CHGNet 0.3.0 (machine-learned potential) gives Cd5ZnS6 [P3m1] (-1% biaxial strain in the (0001) plane) a volume of 25.1 Å^3/atom.
DFT-LDA predicts that Ruddlesden-Popper MoSr2O4 has a volume of 13.4 Å^3/atom.
MACE-MPA-0 (machine-learned potential) gives NiPtCo2Fe2 [No. 123] a volume of 12.2 Å^3/atom.
Experiment gives GeTe (Fm-3m) a volume of 26.81 Å³/atom (diffraction). r2SCAN meta-GGA gives cubic GeTe [Fm-3m] a volume of 26.6 Å^3/atom.
PET-OMAD-S (machine-learned potential) gives MoTiHf2N4 [No. 99] a volume of 10.6 Å^3/atom.
Experiment gives unstrained NiTiSi (Pnma) a volume of 13.19 Å³/atom (diffraction). DFT (PBEsol) gives orthorhombic NiTiSi (biaxial ε∥ = -1.5%, (001) plane) a volume of 12.6 Å^3/atom.
DFT-LDA predicts that ZnMg7Se6Te2 [No. 38] has a volume of 26.8 Å^3/atom.
MACE-MPA-0 (machine-learned potential) predicts that CrPdO2 [No. 12] (uniaxial [010] strain of -1.5%) has a volume of 11.9 Å^3/atom.
In experiments on Zr2Cu (I4/mmm), the volume is 19.33 Å³/atom (diffraction). DFT (PBEsol) gives MoSi2-type Zr2Cu a volume of 18.7 Å^3/atom.
DFT-LDA gives SnZrS3Te [No. 156] (biaxial ε∥ = -1%, (0001) plane) a volume of 23.2 Å^3/atom.
When CuScO2 (P63/mmc) is measured, the volume is 12.78 Å³/atom (11 K, diffraction). PET-OMAD-S (machine-learned potential) gives 2H-CuScO2 [P63/mmc] a volume of 12.5 Å^3/atom.
DFT (PBEsol) predicts that CdZn2S2Te [P3m1] (+0.5% biaxial strain in the (11-20) plane) has a volume of 23.9 Å^3/atom.
WC predicts that LiFeCl4 [Cmmm] (remark: not the ground state) has a volume of 20.7 Å^3/atom.
PBE+D4 gives AlGaO3 [No. 160] a volume of 9.8 Å^3/atom.
EAM (force field) gives NiPt2Fe [No. 123] (under 3 GPa pressure) a volume of 12.5 Å^3/atom.
DFT (PBEsol) gives Ti3NbSi4 [No. 47] a volume of 14.5 Å^3/atom.